DFT results

We ran WC on cubic Na2CdPb (F-43m) and found that its density of states within about 0.2 eV of the Fermi level is 0.175 states/eV per atom and its mean Fermi velocity is 7.487 10⁵ m/s.

When Ta substituting for Ti (site 3 of 4) in ZrTiSi2 (Pm) (12.5% Ta) is calculated with DFT (PBEsol) (remark: doubtful: the average over energy may be far from the value at the Fermi level itself, and can even change the other way), the density of states within about 0.4 eV of the Fermi level is 0.366 states/eV per atom.

We ran PW91 on the (001) surface of LiAlO2 (P41212) (6.3 Å film) and found that its ionization potential is 6.44 eV.

We ran Tersoff (force field) on Si3Ge (C2) and found that its energy of mixing from Ge and Si in the P43212 structure is 21.92 meV/atom.

We ran DFT (PBE) on orthorhombic Ni2Cu3(001) surface (Immm) (t_film = 12.7 Å) and found that its work function is 4.51 eV.

We ran PET-OMAD-S (machine-learned potential) on cubic aluminum antimonide and found that its volume is 29.1 Å³/atom. Experimentally, it has a volume of 28.86 Å³/atom (diffraction).

We ran DFT (PBEsol) on a neutral Cl vacancy (site 2 of 2) in Cs2PtCl3F3 (Fmm2) (36-atom cell, from the pure elements) and found that its formation energy is 2.12 eV.

We ran DFT (PBEsol) on rhombohedral SnGeSeTe (R3m) and found that its elastic constant C33 is 56.37 GPa, its elastic constant C44 is 40.76 GPa, its Poisson's ratio (Hill average) is 0.226, its longitudinal speed of sound in a polycrystal is 3.679 km/s, its transverse speed of sound in a polycrystal is 2.189 km/s and its elastic Debye temperature is 242.9 K.

We ran DFT (PBE) on a neutral Nb-on-Ge antisite (site 2 of 2) in ScGe2NbO8 (I-4) (24-atom cell, from the pure elements) (remark: doubtful: it includes the strain energy of another functional's geometry) and found that its formation energy is -2.24 eV.

We ran r2SCAN0 on tetragonal ordered Ga0.5Al0.5Bi (P-4m2) (remark: doubtful: the k-mesh, or the interpolation on it, may be too coarse) and found that its theoretical band gap is 0.53 eV.

When a neutral Ru vacancy in Fe7Ru (Im-3m) (32-atom cell, Ru-rich) is calculated with DFT (PBEsol), the formation energy is 1.80 eV.

We ran DFT (PBE) on orthorhombic YScIn2AlN5 (Imm2) and found that its volume is 12.3 Å³/atom.

When cubic strontium hexaboride(311) surface (Pm-3m) (t_film = 5.0 Å) is calculated with DFT (PBEsol), the surface energy is 2.42 J/m2.

We ran DFT (PBE) on tetragonal TaSiAs (P4/nmm) and found that its density of states within about 0.4 eV of the Fermi level is 0.240 states/eV per atom.

When MnP-type nickel monosilicide(100) surface (Pnma) (t_film = 10.3 Å) is calculated with WC (remark: doubtful: it includes the strain energy of another functional's geometry), the surface energy is 2.55 J/m2.

We ran MACE-MPA-0 (machine-learned potential) on the (110) surface of HfTiGe2Si2 (F222) (8.7 Å film) and found that its surface energy is 1.82 J/m2.